* GeSi9C4 [Cm, no. 8], +1.5% biaxial (100) strain at constant perpendicular cell length: GFN1-xTB (tight binding) N(E) within ~0.4 eV of EF 0.082 states/eV per atom, total energy per atom referenced to zero strain 6.506 meV/atom, mean biaxial stress (tension positive) 4.420 GPa
* BaSnTi2O6 [P4mm, no. 99]: WC CBM effective mass 0.85 m_e
* MgZn3O4 [Pmm2], -1% biaxial strain in the (001) plane: rigid-ion Morse (force field) average volume per atom 12 Å^3/atom
* Ru2CoPdSi8 [P4mm, no. 99]: DFT-r2SCAN N(E) within ~0.4 eV of EF 0.406 states/eV per atom
* LuAlO3 [I4/mcm, no. 140]: DFT-PBEsol theoretical band gap Eg 3.9 eV
* rhombohedral LaGaO3 [R-3c, no. 167], at the lattice parameters of GdGaO3: DFT-PBE softest optical mode frequency at q = 0 (negative if unstable) -46.53 cm-1
* GaGe2InTe5 [P3m1, no. 156], at the lattice parameters of ScGe2InTe5: DFT-r2SCAN theoretical band gap Eg 0.0 eV
* Zr4Nb2C3N3 [P3m1, no. 156]: revPBE N(E) within ~0.4 eV of EF 0.301 states/eV per atom
* GaAlO3 [R-3, no. 148]: HSE06@PBE theoretical Eg (direct) 5.561 eV; vs lab value: GaAlO3 (alloy, R-3c): band gap = 6.45 eV (film, XPS energy-loss onset)
* ZrTiVN3 [P3m1, no. 156]: PET-OMat-S (machine-learned potential) B0 245 GPa
* CuMn4FeS8 [F-43m, no. 216]: MACE-MPA-0 (machine-learned potential) average volume per atom 16 Å^3/atom
* Ti2Si3C3Sn2 [R3m, no. 160]: DFT-PBEsol average volume per atom 15 Å^3/atom